Simulation summary

In experiments on Sb2Te3 (R-3m), the volume is 31.24 Å³/atom (diffraction). PBE+D3(BJ) gives Sb$_{2}$Te$_{3}$ in No. 62 a volume of 32 Å³ per atom. r2SCAN+rVV10 predicts that Mo$_{4}$IrPt$_{2}$Ag in No. 25 has a volume of 15 Å³ per atom.